{"compound": "CsS", "space_group": "P-6m2", "method": "HSE06", "calculated direct gap Eg,dir [eV]": 3.047}
{"compound": "V2Ag2C", "space_group": "R-3m", "method": "PBEsol", "volume per atom [Å^3/atom]": 13.2}
{"compound": "Co2CrS4", "space_group": "P-42m", "method": "r2SCAN+rVV10", "remark": "doubtful", "magnetic moment per atom [Bohr magnetons per atom]": 0.51}
{"compound": "Mo3Rh2Ni", "space_group": "P-6m2", "method": "OFR2", "volume per atom [Å^3/atom]": 13.9}
{"compound": "ordered Hg0.25Zn0.75S0.5Te0.5", "space_group": "P3m1", "method": "HSE06", "remark": "doubtful: the gap is so narrow that the bands may be inverted", "harmonic mean of the directional hole effective masses [m₀]": 0.202}
{"compound": "chalcopyrite CdSnAs2", "space_group": "I-42d", "method": "LDA", "frequency of the lowest Γ-point optical mode (negative values denote imaginary frequencies) [1/cm]": 43.81}
{"compound": "InBAl2Sb4", "space_group": "I-4", "method": "r2SCAN", "frequency of the lowest Γ-point optical mode (negative values denote imaginary frequencies) [1/cm]": 65.41}
{"compound": "CaPbWO6", "space_group": "P312", "method": "r2SCAN", "D_calc [g/cm³]": 6.965, "average nearest-neighbor distance [Å]": 2.011, "lattice parameter along the a axis [Å]": 5.433, "lattice parameter c [Å]": 4.916, "avg. NN distance at the Ca site (6 neighbors) [Å]": 2.419}
{"compound": "rhombohedral graphite (C)", "space_group": "R-3m", "system": "+3.38% shear strain between [1-100] and [11-20]", "method": "LDA", "frequency of the lowest Γ-point optical mode (negative values denote imaginary frequencies) [1/cm]": 880.7}
{"compound": "ScMoV4", "space_group": "F-43m", "system": "on the lattice of ScMoCr4", "method": "HSE06", "frequency of the lowest Γ-point optical mode (negative values denote imaginary frequencies) [1/cm]": 11.34}
{"compound": "AlBN2", "space_group": "Pmn2_1", "system": "+3% biaxial strain in the (100) plane, other dimensions held", "method": "GLLB-SC", "calculated bandgap [eV]": 6.47}
{"compound": "W3N", "space_group": "P6_322", "method": "PBEsol", "frequency of the lowest Γ-point optical mode (negative values denote imaginary frequencies) [1/cm]": 105.6}
{"compound": "HfAgCu", "space_group": "I4mm", "method": "BEEF-vdW", "volume per atom [Å^3/atom]": 17.3}
{"compound": "Y2TeSeF2", "space_group": "C2/m", "system": "+0.5% biaxial strain in the (010) plane", "method": "r2SCAN", "strain energy per atom [meV/atom]": 0.467, "mean in-plane normal stress in the tension-positive convention [GPa]": 0.657}
{"compound": "SnZrSSe3", "space_group": "P3m1", "method": "r2SCAN+D3(BJ)", "remark": "without LO-TO splitting", "highest optical phonon frequency at Γ [1/cm]": 322}
{"compound": "Nb6IrPt", "space_group": "Pm-3", "method": "WC", "DOS within ~0.4 eV of EF [states/eV per atom]": 0.917}
{"compound": "Hf3Zr3Rh4Cu2", "space_group": "I4/mmm", "method": "HSE06", "ΔHf [eV per atom]": -0.68}
{"compound": "MoB2", "space_group": "I4_1/amd", "method": "vdW-DF3-opt2", "volume per atom [Å^3/atom]": 8.7, "experimental value": "MoB2 (P6/mmm): volume 8.27 Å³/atom (diffraction)"}
{"compound": "BeH2", "space_group": "I-42d", "system": "-3.6% uniaxial strain along [100], other dimensions held", "method": "optB86b-vdW", "strain energy per atom [meV/atom]": 2.415, "uniaxial stress (+ tensile, − compressive) [GPa]": -2.374}
{"compound": "Ti2AlN", "space_group": "R-3m", "method": "r2SCAN", "in-plane ρλ product [10⁻¹⁶ Ω m²]": 14.98, "ρλ along the c-axis [10⁻¹⁶ Ω m²]": 14.84}
{"compound": "Ni2ZnSb", "space_group": "Fm-3m", "method": "BEEF-vdW", "bulk modulus [GPa]": 120}
{"compound": "TaMoPtNi", "space_group": "Pmmm", "method": "LDA", "DOS within ~0.2 eV of EF [states/eV per atom]": 0.739, "average band velocity magnitude at EF [10⁵ m/s]": 3.941}
{"compound": "ScCa2BiO6", "space_group": "R3", "system": "+1.12% shear strain between [0001] and [11-20]", "method": "r2SCAN", "average nearest-neighbor distance [Å]": 2.121, "shortest bond length from Ca to its first coordination sphere [Å]": 2.323, "d_max from Ca to its first coordination shell [Å]": 2.493}
{"compound": "Pb4At5I3", "space_group": "Cm", "method": "DD-r2SCANH", "calculated bandgap [eV]": 2.75}